{"compound": "WReS3Te", "space_group": "P21/m", "system": "sheet, 3 layers", "method": "r²SCAN+rVV10", "remark": "doubtful", "work function [eV]": 4.83}
{"compound": "ScCd3", "system": "film with its surfaces parallel to the (0001) planes, ~7 Å thick, outermost Cd replaced by Zn", "method": "DFT (PBE)", "work function [eV]": 3.88}
{"compound": "LaHg2(11-20)", "space_group": "P6/mmm, hexagonal", "system": "thickness t = 7.5 Å", "method": "DFT-LDA", "work function [eV]": 4.10}
{"compound": "Rh2Sn", "space_group": "Pnma", "system": "(010) surface, 8.4 Å film", "method": "r2SCAN meta-GGA", "work function [eV]": 4.57}
{"compound": "ordered PdGe0.5Si0.5(010)", "space_group": "Pmc2_1, orthorhombic", "system": "thickness t = 6.3 Å", "method": "r2SCAN meta-GGA", "work function [eV]": 4.32}
{"compound": "Pb3S2Se(001)", "space_group": "Immm, orthorhombic", "system": "thickness t = 19.0 Å", "method": "DFT-LDA", "work function [eV]": 4.28}
{"compound": "WGeSi(010)", "space_group": "Cmcm, orthorhombic", "system": "thickness t = 16.1 Å", "method": "WC", "work function [eV]": 4.38}
{"compound": "TiMo", "system": "film with its surfaces parallel to the (010) planes, thickness ≈ 12 Å, indexed as {110} in the underlying cubic cell, Ni substituted for the outermost Ti", "method": "DFT (PBEsol)", "remark": "doubtful", "work function [eV]": 4.27}
{"compound": "Pt2Si3", "space_group": "P63/mmc", "system": "(0001) surface, 12.0 Å film", "method": "DFT (PBE)", "work function [eV]": 4.29}
{"compound": "ordered InP0.5As0.5(11-20)", "space_group": "R-3m, rhombohedral", "system": "thickness t = 7.8 Å", "method": "DFT (PBEsol)", "work function [eV]": 4.78}
{"compound": "ScNbSi2", "space_group": "Pmc21", "system": "(010) surface, 10.4 Å film", "method": "r2SCAN meta-GGA", "work function [eV]": 3.74}
{"compound": "Ni2MnGa(100)", "space_group": "I4/mmm, tetragonal", "system": "thickness t = 7.5 Å", "method": "DFT (PBE)", "work function [eV]": 4.23}
{"compound": "NiGaS2Br2", "system": "sheet", "method": "DFT-LDA", "work function [eV]": 5.80}
{"compound": "gamma-TiAl(110)", "space_group": "P4/mmm, tetragonal", "system": "thickness t = 12.0 Å", "method": "DFT (PBE)", "work function [eV]": 4.08}
{"compound": "WO2", "system": "film with its surfaces parallel to the (100) planes, ~10 Å thick, outermost O replaced by Se", "method": "DFT (PBE)", "work function [eV]": 4.09}
{"compound": "TiMoS4", "space_group": "Cm, monoclinic", "system": "two-dimensional structure, 1L", "method": "DFT (PBEsol)", "work function [eV]": 6.24}
{"compound": "Sb2Se3", "system": "Hg_Sb defect in a sheet, 1 of 14 replaced", "method": "DFT (PBE)", "remark": "doubtful", "work function [eV]": 5.46}
{"compound": "ε-Cu3Sn(100)", "space_group": "Pmmn, orthorhombic", "system": "thickness t = 8.5 Å", "method": "DFT-LDA", "work function [eV]": 4.77}
{"compound": "HfPtSe3Te", "system": "two-dimensional structure", "method": "PW91", "remark": "doubtful", "work function [eV]": 4.42}
{"compound": "IrCo2(001)", "space_group": "C2/c, monoclinic", "system": "thickness t = 10.4 Å", "method": "DFT (PBE)", "work function [eV]": 5.14}
{"compound": "ZrWC2(11-20)", "space_group": "P-6m2, hexagonal", "system": "thickness t = 9.1 Å", "method": "DFT (PBE)", "work function [eV]": 3.39}
{"compound": "HfV3(100)", "space_group": "Cmmm, orthorhombic", "system": "thickness t = 9.2 Å", "method": "DFT (PBEsol)", "work function [eV]": 3.59}
{"compound": "W2Mo(001)", "space_group": "I4/mmm, tetragonal", "system": "thickness t = 14.2 Å", "method": "DFT (PBEsol)", "work function [eV]": 4.20}
{"compound": "AgCu(11-20)", "space_group": "P3m1, trigonal", "system": "thickness t = 6.9 Å", "method": "r2SCAN meta-GGA", "work function [eV]": 4.23}
{"compound": "NiSi(100)", "space_group": "Pmmn, orthorhombic", "system": "thickness t = 7.4 Å", "observed": "NiSi (Pnma): work function = 4.82 eV", "method": "DFT (PBE)", "work function [eV]": 4.86}
{"compound": "PtNiSi2(010)", "space_group": "Pmc2_1, orthorhombic", "system": "thickness t = 22.9 Å", "method": "r2SCAN meta-GGA", "work function [eV]": 4.71}
{"compound": "PdNiSi2", "space_group": "Pmn21", "system": "(100) surface, 5.1 Å film", "method": "DFT (PBE)", "work function [eV]": 4.50}
{"compound": "rock-salt HfC(001)", "system": "thickness t = 14.0 Å", "observed": "HfC (Fm-3m): work function = 4.63 eV", "method": "RPBE", "work function [eV]": 3.96}
{"compound": "Ni2GeSi", "space_group": "P21/m", "system": "(010) surface, 6.9 Å film", "method": "DFT (PBE)", "work function [eV]": 4.63}
{"compound": "FeCo2", "space_group": "Cmcm", "system": "(001) surface, 8.1 Å film", "method": "vdW-DF-cx", "work function [eV]": 4.82}
{"compound": "W2TiVO8", "space_group": "Cmmm", "system": "(010) surface, 10.3 Å film", "method": "DFT (PBE)", "remark": "doubtful", "work function [eV]": 4.93}
{"compound": "fcc Cu(111)", "system": "thickness t = 4.2 Å", "observed": "work function = 4.9 eV (single crystal, (111) face, photoemission)", "method": "r²SCAN+D3(BJ)", "work function [eV]": 4.73}